Volume: theory against experiment

matlockite-type BaBrF (P4/nmm)
- calculated, HSE06: 25.62 Å³/atom
- calculated, PBE0: 25.62 Å³/atom
- calculated, PBEsol: 24.42 Å³/atom
- calculated, r2SCAN: 25.43 Å³/atom
- calculated, vdW-DF-cx: 24.43 Å³/atom
- calculated, WC: 24.08 Å³/atom
- calculated, PBE+D3(BJ): 25.96 Å³/atom
- calculated, PET-MAD-S 1.6 (machine-learned potential): 25.5 Å³/atom
- measured: 25.20 Å³/atom (diffraction)

RbYbO2 (R-3m)
- calculated, r2SCAN: 16.42 Å³/atom
- calculated, MACE-MPA-0 (machine-learned potential): 17.49 Å³/atom
- calculated, HSE06: 16.22 Å³/atom
- calculated, PBEsol: 15.94 Å³/atom
- measured: 16.15 Å³/atom (diffraction)

LaSiO3F (P-62c)
- calculated, r2SCAN: 13.14 Å³/atom
- calculated, HSE06: 13.15 Å³/atom
- measured: 13.15 Å³/atom (diffraction)

Zr2Fe12P7 (P-6)
- calculated, PBE: 11.59 Å³/atom
- calculated, r2SCAN: 11.73 Å³/atom
- measured: 12.00 Å³/atom (diffraction)

Ce2Rh15Si7 (Pm-3m)
- calculated, r2SCAN: 14.4 Å³/atom
- measured: 14.28 Å³/atom (293 K, diffraction)

Ag2PS3 (P21/c)
- calculated, r2SCAN+rVV10: 20.61 Å³/atom
- calculated, r2SCAN: 21.48 Å³/atom
- measured: 20.92 Å³/atom (diffraction)

vulcanite CuTe (Pmmn)
- calculated, vdW-DF2: 27.12 Å³/atom
- calculated, PBE: 25.52 Å³/atom
- calculated, HSE06: 24.43 Å³/atom
- calculated, PBE0: 24.31 Å³/atom
- calculated, PBE+D3: 21.31 Å³/atom
- calculated, rVV10: 23.67 Å³/atom
- calculated, r2SCAN: 24.14 Å³/atom
- calculated, LDA: 21.17 Å³/atom
- measured: 22.45 Å³/atom (diffraction)

Na2LiP3O9·4H2O (P-1)
- calculated, r2SCAN: 10.54 Å³/atom
- calculated, r2SCAN+rVV10: 10.28 Å³/atom
- measured: 10.72 Å³/atom (diffraction)

C13H14N2O6 (P1)
- calculated, r2SCAN+rVV10: 9.18 Å³/atom
- measured: 9.85 Å³/atom (295 K, diffraction)

K4BeAs2 (R-3m)
- calculated, r2SCAN: 34.33 Å³/atom
- calculated, PBE: 35.09 Å³/atom
- calculated, HSE06: 34.49 Å³/atom
- calculated, SevenNet-l3i5 (machine-learned potential): 35.6 Å³/atom
- calculated, HSE06+D3: 31.91 Å³/atom
- calculated, PET-OMat-S (machine-learned potential): 35.14 Å³/atom
- calculated, PBEsol: 33.57 Å³/atom
- calculated, LDA: 31.47 Å³/atom
- measured: 34.33 Å³/atom (diffraction)

Mg10Si3O14F4 (Pnnm)
- calculated, r2SCAN: 9.76 Å³/atom
- measured: 9.83 Å³/atom (diffraction)

Ga2(HPO3)3 (P63/m)
- calculated, r2SCAN+rVV10: 11.26 Å³/atom
- calculated, PBE: 12.36 Å³/atom
- calculated, MACE-MPA-0 (machine-learned potential): 12.33 Å³/atom
- calculated, r2SCAN: 11.65 Å³/atom
- measured: 11.55 Å³/atom (diffraction)